DFT results

L10 NiPt (P4/mmm)
functional: HSE06
mean density of states in a window of roughly ±0.4 eV centred on E$_F$: 0.357 states/eV per atom
spin polarisation of the electronic states near the Fermi level: -38.19 %
maximum local spin moment: 1.250 μB
lab value: Ni0.5Pt0.5 (alloy, Fm-3m): ordered moment 0.28 μB (for Ni, magnetic diffuse neutron scattering)

NbCrN (P4/nmm)
functional: r2SCAN-L
remark: doubtful: it includes the strain energy of another functional's geometry
heat of formation: -0.8 eV atom⁻¹

Ta$_3$V$_3$Pt$_2$ (R32)
functional: AM05
mean density of states in a window of roughly ±0.4 eV centred on E$_F$: 1.160 states/eV per atom

CsBrF$_6$ (cesium hexafluorobromate) (R-3m), point defect Te$_\text{Br}$, site fraction 1/4
functional: LDA
remark: doubtful: it includes the strain energy of another functional's geometry
substitution energy: -3.6 eV

Ba$_8$AuAg$_3$ (R-3m), point defect Au$_\text{Ag}^{0}$, 24-atom supercell
functional: r2SCAN
average outward movement of the atoms coordinating the defect site: -0.062 Å
maximum change in position of a host atom: 0.065 Å

ordered Sn$_{0.25}$Si$_{0.25}$Ge$_{0.5}$ (Pmc2$_1$)
functional: r2SCANh
calculated largest eigenvalue gap in the neighborhood of the Fermi level: 0.507 eV
calculated energy separation between the highest filled and lowest empty states: 0.507 eV

La$_2$GaN$_3$ (C2/c), (001) surface, d$_{slab}$ = 5.9 Å
functional: LDA
E$_{vac}$ − E$_{VBM}$: 4.1 eV

CaNi$_4$Sn$_2$ (I4/mcm), (101) surface, d$_{slab}$ = 13.6 Å
functional: PBEsol
surface energy γ: 1.4 J/m²

PdNi2Au3Sn6 (P-3m1)
functional: r2SCAN
volume: 20 Å³/atom

LiLuS$_2$ (I4$_1$/amd)
functional: r2SCAN+D3(BJ)
heat of formation: -2.2 eV atom⁻¹

RbSb$_2$Se$_4$ (P-1), point defect S$_\text{Se}$ (site 3 of 4), site fraction 1/24
functional: SevenNet-l3i5+D3(BJ) (machine-learned potential)
remark: doubtful: it relaxed to a cell whose proportions differ from the given one's by over 8%
substitution energy: -0.3 eV

Nb3Te4 (P63/m), Au substituting for Nb, 16.7% Au
functional: r2SCAN
average of the 8 shortest interatomic distances from the doping site: 3.044 Å
per-atom volume change ΔV/V$_0$: 10.14 %